BaAuBi (P63/mmc): calculated and measured properties

Lattice constant c. Calculations give 9.209 Å with DFT-PBEsol, 9.427 Å with DFT-r2SCAN and 9.508 Å with DFT-PBE. Experiment gives 9.241 Å (diffraction).

Lattice constant a. Calculations give 4.929 Å with DFT-r2SCAN, 4.972 Å with DFT-PBE and 4.878 Å with DFT-PBEsol. Experiment gives 4.886 Å (diffraction).

Volume. Calculations give 35.15 Å³/atom with RPBE, 33.05 Å³/atom with DFT-HSE06, 33.05 Å³/atom with DFT-r2SCAN, 31.79 Å³/atom with PET-OMAD-S (machine-learned potential), 31.62 Å³/atom with DFT-PBEsol, 32.24 Å³/atom with r2SCAN+rVV10, 33.92 Å³/atom with DFT-PBE, 32.41 Å³/atom with SCAN, 33.36 Å³/atom with MACE-MPA-0 (machine-learned potential), 30.63 Å³/atom with DFT (LDA) and 33.06 Å³/atom with optB88-vdW. In the lab it is 31.84 Å³/atom (diffraction).